formula  space group  expt.  functional  result
Al2CdO4  I-4, tetragonal  -  DFT-HSE06  calculated minimum vertical gap between the valence and conduction bands 4.77 eV
AlGaO3  R3m, rhombohedral  AlGaO3 (alloy, R-3c): band gap 6.45 eV (film, XPS energy-loss onset)  DFT-HSE06  calculated minimum vertical gap between the valence and conduction bands 4.91 eV; mass density 5.07 g/cm^3; energy above the convex hull of competing phases 57 meV/atom